| Formula | Space group | Method | Volume per atom [Å3/atom] | lab value |
|---|---|---|---|---|
| LiGeBO3 | P-3 | HSE06 hybrid DFT | 13 | - |
| Ba2P2Se6 | P21/c | r²SCAN+rVV10 | 29 | volume = 28.68 Å³/atom (diffraction) |
| CeRuSi | P4/nmm | r2SCAN meta-GGA | 20 | volume = 20.24 Å³/atom (diffraction) |
| K2CuAuO2 | Imm2 | HSE06+D3 | 20 | - |
| TiGeTe3 | Pnma | r²SCAN+D4 | 30 | - |
| CsNaCoI4 | I-4 | r²SCAN+rVV10 | 43 | - |
| Sb2O3 | Pnma | GGA-PBE | 21 | Sb2O3 (Fd-3m): volume = 17.17 Å³/atom (diffraction) |
| AcBeGa | P63/mmc | r2SCAN meta-GGA | 24 | - |
| CaPtIn | Pnma | r2SCAN meta-GGA | 22 | volume = 22.16 Å³/atom (diffraction) |
| Cs2CoO3 | Cmcm | r²SCAN+U | 22 | - |
| Ca2IrSi2 | C2/c | r2SCAN meta-GGA | 20 | - |
| stannite Cu2ZnGeS4 | I-42m | r2SCAN meta-GGA | 19 | - |